Calculated properties

When the (110) surface of ScNbRuRh (F-43m, #216) (13.4 Å thick film) is calculated with HSE06, the theoretical bandgap energy is 0.0 eV.

We ran HSE12s on L12 VIr3 and found that its theoretical bandgap energy is 0.0 eV.

When InGa2Sn (P4/nmm, #129) is calculated with PET-OMat-S (machine-learned potential), the V/N is 24 Å^3/atom.

When Ba3BiAsS8 (P3m1) is calculated with LAK (remark: doubtful: the cell and its end members may not have kept one structure), the mixing enthalpy with respect to P-3m1 Ba3As2S8 and P-3m1 Ba3Bi2S8 is 11.89 meV/atom.

When the (110) surface of Y5CuIn4 (P4/mmm) (7.4 Å film) is calculated with vdW-DF2 (remark: doubtful: it includes the strain energy of another functional's geometry), the surface formation energy is 0.7 J/m^2.

When a Ru_Th⁰ center in ThRuSi3 (I4mm, #107) (supercell size: 25 atoms, reference: pure elements) is calculated with PBEsol, the defect formation energy is 4.3 eV.

We ran LDA on KRuO3 (R-3m, #166) and found that its electronic density of states near the Fermi level (within about 0.4 eV) is 0.373 states/eV per atom.

When Ti2Rh (I4/mmm) is calculated with r2SCAN, the electronic density of states near the Fermi level (within about 0.4 eV) is 0.567 states/eV per atom.

When the (11-20) surface of BaPt (P6_3/mmc, #194) (7.5 Å thick film) is calculated with r2SCAN, the mean nearest-neighbour (NN) spacing is 2.899 Å, the geometric slab thickness excluding atomic radii is 5.078 Å and the shortest nearest-neighbor distance is 2.731 Å.

We ran HSE06 on K5HBr4 (I4/mmm, #139) and found that its theoretical largest spacing between adjacent energy levels near the Fermi level is 4.176 eV and its theoretical energy of the lowest unoccupied state relative to the highest occupied state is 4.176 eV.

We ran SevenNet-0+D3(BJ) (machine-learned potential) on a 2D sheet of Sc2O2ClBr (Pmm2, #25) (3 layers thick) and found that its cleavage energy Ecl is 0.2 J/m^2.

When the (101) surface of Y2ScAu2 (P4/mbm, #127) (11.8 Å thick film) is calculated with PBEsol, the theoretical bandgap energy is 0.0 eV.

We ran vdW-DF3-opt2 on S substituting for Se (site 4 of 10) in Nb3Se5 (P1) (1 in 30) (remark: doubtful: it includes the strain energy of another functional's geometry) and found that its ΔE_sub is -0.6 eV.

When the (0001) surface of Co2Ni3 (R-3m, #166) (10.0 Å thick film) is calculated with r2SCAN+rVV10, the work function is 4.9 eV.

When Ta4GaB (P4/mcc, #124) is calculated with PET-MAD-S 1.6 (machine-learned potential), the lowest optical phonon frequency at Γ (imaginary shown as negative) is -151.4 cm⁻¹.

When a V_Ba⁰ center in Ba2LaNbO6 (P2_1/c, #14) (40-site supercell) is calculated with r2SCAN, the average outward displacement of the defect's nearest neighbors is 0.370 Å and the largest displacement magnitude among host-lattice atoms is 0.538 Å.

We ran r2SCAN on Co2Al3 (I4/mmm) and found that its lowest optical phonon frequency at Γ (imaginary shown as negative) is 181.4 cm⁻¹.

We ran PBEsol+DMFT on a (0001)-oriented slab of Ti2W3 (thickness ≈ 9 Å, indexed as {111} in the underlying cubic cell, Al substituted for the outermost Ti) and found that its highest long-lived on-site d-electron moment in the paramagnetic (PM) phase is 0.150 Bohr magnetons, its maximum equal-time d-shell moment is 1.601 Bohr magnetons and its mass enhancement m*/m is 1.044.

When the (100) surface of Ti2Mo2N3 (I4/mmm, #139) (10.5 Å thick film) is calculated with vdW-DF3-opt1, the work function is 3.7 eV.

We ran PBEsol on the (010) surface of Fe4Ni5 (Immm, #71) (8.8 Å thick film) (remark: doubtful: a label or description may not fit the structure that was computed) and found that its geometric slab thickness excluding atomic radii is 7.608 Å.

When Cs2Br2Cl3F (P3m1, #156) is calculated with HSE06, the mass per unit volume is 2.481 g/cc, the mean nearest-neighbour (NN) spacing is 2.508 Å, the lattice constant a is 5.421 Å, the lattice parameter c is 14.49 Å, the mean F NN distance is 1.997 Å and the mean Cl NN distance is 2.370 Å.

We ran HSE06+D3 on a 2D sheet of TiS2 (P6_3mc, #186) (1-layer) and found that its theoretical bandgap energy is 0.8 eV. When TiS2 (P-3m1) is measured, the band gap is 1.0 eV (film, 1 layer, ARPES).

We ran r2SCAN on the (001) surface of WIr3 (Pmmn, #59) (9.6 Å thick film) and found that its work function is 5.3 eV.

We ran PBEsol on CuNiO2 (P6_3/mmc, #194) and found that its electronic density of states near the Fermi level (within about 0.4 eV) is 0.504 states/eV per atom, its spin polarization near the Fermi level is 66.91 % and its largest local spin magnetic moment μ_spin is 0.744 Bohr magnetons.

When MgYZn2In (F222, #22) is calculated with SOGGA, the electronic density of states near the Fermi level (within about 0.4 eV) is 0.469 states/eV per atom.

When K2MnF5 (P4/mmm, #123) is calculated with HSE06 (remark: not the ground state), the bulk modulus B0 is 23 GPa.

When Ge2SbTe4 (C2/m, #12) is calculated with OFR2, the electronic density of states near the Fermi level (within about 0.2 eV) is 0.426 states/eV per atom.

When the (11-20) surface of V3Cr4 (R3m) (10.1 Å film) is calculated with r2SCAN, the work function is 4.8 eV.

When SrCaNF (R3m, #160) is calculated with PET-MAD-S 1.6 (machine-learned potential), the polycrystalline shear modulus in the Voigt-Reuss-Hill approximation is 42.31 GPa, the Hill Young's modulus EH is 103.6 GPa, the elastic tensor component C11 is 131.3 GPa, the elastic tensor component C12 is 35.06 GPa, the elastic tensor component C13 is 33.72 GPa and the elastic tensor component C33 is 101.1 GPa.

When a Ba_Cs center (site 2 of 3) in Cs3KS2 (P-4m2, #115) (1 out of 12) is calculated with PBEsol (remark: doubtful), the cell spin magnetic moment is 0.103 Bohr magnetons and the largest local spin magnetic moment μ_spin is 0.004 Bohr magnetons.

We ran vdW-DF-cx on LaCu4In (F-43m, #216) (remark: doubtful: it includes the strain energy of another functional's geometry) and found that its formation energy is -0.2 eV per atom.

When the (10-10) surface of TaAgS2 (P6_3/mmc, #194) (5.7 Å thick film) is calculated with r2SCAN, the work function is 4.4 eV.